Simulation summary

Task: estimate the SevenNet-0 (machine-learned potential) result for K3Na2AuO2Te (P-4m2).
Answer: second-order elastic constant C44 7.17 GPa, Voigt-Reuss-Hill Poisson ratio ν_VRH 0.292, polycrystalline P-wave velocity 3.348 km s⁻¹, polycrystalline shear wave velocity 1.815 km s⁻¹ and Debye temperature derived from elastic moduli 200.3 K

Q: What does HSEsol+SOC give for Ag₂Co₂In₃Sb₃ (P3m1, no. 156) (uniaxial [1-100] strain of -2.4%)?
A: The D(E) averaged from about 0.2 eV below to about 0.2 eV above EF is 0.356 states/eV per atom, the energy difference ΔE with respect to the unstrained lattice is 2.324 meV per atom and the tension-positive uniaxial stress is -1.551 GPa.

Task: estimate the rev-vdW-DF2 result for H₂HfS₂ (C2/m, no. 12) (constrained to the HfH₂Se₂ lattice).
Answer: computed E_gap 1.55 eV

Task: estimate the LDA result for Al₆RhRuW₄ (P-3m1, no. 164) (remark: doubtful: it includes the strain energy of another functional's geometry).
Answer: E_f -0.28 eV/atom

Task: estimate the HSE06 result for BeSn₂Te₄Zn (C2/m, no. 12) (under biaxial strain of -3% in the (001) plane).
Answer: D(E) averaged from about 0.2 eV below to about 0.2 eV above EF 0.212 states/eV per atom

Task: estimate the rVV10 result for C₆H₃I₂NO₃ (P-1, no. 2).
Answer: atomic volume 14.1 Å3/atom
Experiment gives it a volume of 14.42 Å³/atom (120 K, diffraction).

Q: What does HSE06 give for MgCr2TaO6 (R3) (on the lattice of MgV2TaO6)?
A: The largest on-site spin moment is 3.473 μB.

Q: What does vdW-DF-cx give for Zr2Ag2In3Sn (Fmmm) (remark: doubtful: it includes the strain energy of another functional's geometry)?
A: The E_f is -0.31 eV/atom.

Task: estimate the r2SCAN result for CoCr₆Nb₂NiV₂ (P2/m, no. 10).
Answer: D(E) averaged from about 0.4 eV below to about 0.4 eV above EF 1.247 states/eV per atom

Q: What does HSE06 give for Al₄As₆BIn (Cm, no. 8)?
A: The computed lowest direct bandgap is 0.967 eV and the median optical transition energy E_med is 5.096 eV.

Task: estimate the r2SCAN result for Mg₃Ni₃P₄ (P-43m, no. 215).
Answer: atomic volume 16.1 Å3/atom

Task: estimate the PBEsol result for As₇B₃Ga₄ (R3, no. 146).
Answer: hole effective mass mh* harmonically averaged over directions 0.183 mₑ